Calculated properties

Task: estimate the PET-MAD-S 1.6 (machine-learned potential) result for tetragonal Nb2CaBaO6 (P4/mmm).
Answer: cell volume per atom 13 A^3/atom

Q: What does SevenNet-l3i5+D3(BJ) (machine-learned potential) give for langasite-type Sr3Ga3Si2TaO14?
A: The formation energy per atom is -2.7 eV/atom.

Task: estimate the DFT-r2SCAN result for hexagonal CuAg2Co (P-6m2) (ε_biax = +1% in the (0001) plane, all other strains zero).
Answer: magnetic moment 0.5 μ_B/atom

Q: What does PBE+D3(BJ) give for hexagonal Mo3TaSe8 (P-6m2) (-1.6% biaxial strain parallel to (0001))?
A: The calculated electronic band gap is 0.0 eV.

Q: What does DFT-PBEsol give for IrCoCuAl (F-43m)?
A: The DOS near EF (about ±0.2 eV) is 1.039 states/eV per atom, the ⟨vF⟩ is 2.726 10⁵ m/s, the spin polarization P close to the Fermi level is -60.45 %, the maximum atom-resolved spin moment is 0.875 μ_B, the direction-averaged ωp is 4.960 eV and the mean ρ0 × λ over crystal directions is 8.074 10⁻¹⁶ Ω m².

Task: estimate the HSE06@PBE result for monoclinic SiGe (Cm).
Answer: calculated direct gap Eg,dir 1.055 eV

Q: What does r2SCAN+D3(BJ) give for ZrTiSe4 (P2/m) (+2.4% biaxial strain in the (100) plane)?
A: The cell volume per atom is 25 A^3/atom.
Experiment gives unstrained ZrTiSe4 (P2/m) a volume of 23.13 Å³/atom (diffraction).

Task: estimate the DFT-PBEsol result for HfZrN2 (P-6m2) (on the lattice of HfTiN2) (remark: doubtful).
Answer: ⟨vF⟩ 5.284 10⁵ m/s

Q: What does DFT-PBEsol give for In2NBr (R3m) (at 1 GPa)?
A: The calculated electronic band gap is 0.6 eV.

Task: estimate the DFT-PBE result for tetragonal AlGaN2 (P4/mmm).
Answer: modulus of rigidity (Hill average) 172.3 GPa, Young's modulus (Voigt–Reuss–Hill average) 414.7 GPa, elastic stiffness coefficient c11 517.5 GPa, elastic stiffness coefficient c12 15.86 GPa and elastic stiffness coefficient c13 166.2 GPa

Task: estimate the DFT-PBE result for Tl2As2SnS6 (P-3).
Answer: cell volume per atom 27 A^3/atom
When it is measured, the volume is 25.17 Å³/atom (diffraction).

Q: What does r2SCAN+D3(BJ) give for monoclinic GaAlInN3 (Cm) (remark: doubtful: it includes the strain energy of another functional's geometry)?
A: The formation energy per atom is -0.7 eV/atom.

Q: What does PBE+D3(BJ) give for Li2InSb (P4/mmm) (+2.4% biaxial strain in the (001) plane, other dimensions held) (remark: doubtful: the k-mesh, or the interpolation on it, may be too coarse)?
A: The E_strained − E_unstrained is 6.883 meV per atom and the direction-averaged in-plane stress σip (positive for tension) is 2.127 GPa.

Q: What does SevenNet-l3i5 (machine-learned potential) give for rhombohedral PbCdO3 (R32)?
A: The lowest optical-branch frequency at the BZ center (negative for an imaginary mode) is 77.29 cm^-1.

Q: What does DFT-PBE give for orthorhombic PbSc2Se4 (Pnma)?
A: The cell volume per atom is 25 A^3/atom.

Q: What does DFT (LDA) give for Al2AsSb (P-4m2) (remark: without LO-TO splitting)?
A: The highest optical phonon frequency at Γ is 362 cm^-1.

Task: estimate the DFT-PBEsol result for cubic HLuO2 (Pa-3).
Answer: Poisson's ratio from the Hill-averaged bulk and shear moduli 0.298, polycrystalline longitudinal elastic wave velocity vl 5.552 km s⁻¹, transverse elastic wave velocity in the polycrystal 2.978 km s⁻¹ and Debye temperature from elastic wave velocities 459.8 K

Task: estimate the DFT-PBE result for Y4InN5 (R-3m).
Answer: effective mass of electrons 0.32 m₀

Task: estimate the PET-OMat-S (machine-learned potential) result for tetragonal Hf2SrCaO6 (P4/mmm) (3 GPa).
Answer: elastic stiffness coefficient c44 65.52 GPa

Q: What does PBE+D3(BJ) give for orthorhombic VLaN2Br2 (Pmm2)?
A: The density is 4.992 g/cm^3, the mean nearest-neighbour (NN) spacing is 2.294 Å, the a is 3.574 Å, the b is 3.903 Å, the c-axis lattice parameter is 9.007 Å and the V-site bond length averaged over the 4 nearest neighbours is 1.977 Å.

Q: What does DFT-r2SCAN give for cubic SnAuLi2 (F-43m) (+2.4% biaxial strain parallel to (111))?
A: The cell volume per atom is 18 A^3/atom.
Measurements on unstrained SnAuLi2 (F-43m) find a volume of 16.68 Å³/atom (diffraction).

Q: What does CHGNet 0.3.0 (machine-learned potential) give for SnSi3 (P3m1) (on the lattice of GeSi3)?
A: The lowest optical-branch frequency at the BZ center (negative for an imaginary mode) is 36.74 cm^-1.

Task: estimate the DFT-PBEsol result for Ge2Bi2Te5 (Cm) (+2% biaxial strain in the (010) plane, other dimensions held).
Answer: mean nearest-neighbour (NN) spacing 2.872 Å, minimum first-shell distance around Te 2.738 Å and maximum first-shell bond length around tellurium 3.370 Å

Task: estimate the HSE06@PBE result for NaBeAs (P63/mmc).
Answer: calculated electronic band gap 2.0 eV

Task: estimate the DFT-PBEsol result for CuAu-ordered Ga2PAs (P-4m2) (-1% biaxial strain parallel to (001)).
Answer: lowest optical-branch frequency at the BZ center (negative for an imaginary mode) 82.44 cm^-1

Task: estimate the PET-OMat-S (machine-learned potential) result for rhombohedral Pb2InAuLi4 (R-3m) (remark: without LO-TO splitting).
Answer: highest optical phonon frequency at Γ 313 cm^-1

Q: What does DFT-PBEsol give for cubic rubidium lead tribromide (Pm-3m) (fixed CsPbBr3 cell)?
A: The modulus of rigidity (Hill average) is 7.99 GPa, the Young's modulus (Voigt–Reuss–Hill average) is 21.26 GPa, the elastic stiffness coefficient c11 is 51.05 GPa, the elastic stiffness coefficient c12 is 5.86 GPa and the elastic stiffness coefficient c44 is 3.27 GPa.

Task: estimate the PET-OMat-S (machine-learned potential) result for rhombohedral Ga4InAs5 (R3m).
Answer: elastic stiffness coefficient c44 29.63 GPa, Poisson's ratio from the Hill-averaged bulk and shear moduli 0.251, empirically predicted hardness HV 5.027 GPa, polycrystalline longitudinal elastic wave velocity vl 4.431 km s⁻¹, transverse elastic wave velocity in the polycrystal 2.554 km s⁻¹ and Debye temperature from elastic wave velocities 288.8 K

Task: estimate the DFT-PBEsol result for MgZn3O4 (P3m1) (-3% uniaxial strain along [0001]).
Answer: lowest optical-branch frequency at the BZ center (negative for an imaginary mode) 75.57 cm^-1

Task: estimate the PET-OMat-S (machine-learned potential) result for tetragonal lead zirconate titanate 50/50 (I4mm).
Answer: cell volume per atom 14 A^3/atom

Q: What does DFT-r2SCAN give for orthorhombic VTaCN (Pmm2) (under uniaxial strain of -1.5% in the [100] direction)?
A: The a is 2.726 Å, the b is 2.916 Å, the c-axis lattice parameter is 9.991 Å, the density is 10.79 g/cm^3, the mean nearest-neighbour (NN) spacing is 2.137 Å and the minimum first-shell distance around Ta is 2.181 Å.

Task: estimate the GFN1-xTB (tight binding) result for trigonal ReMoW2S8 (P3m1) (remark: doubtful: it relaxed to a cell whose proportions differ from the given one's by over 8%).
Answer: cell volume per atom 17 A^3/atom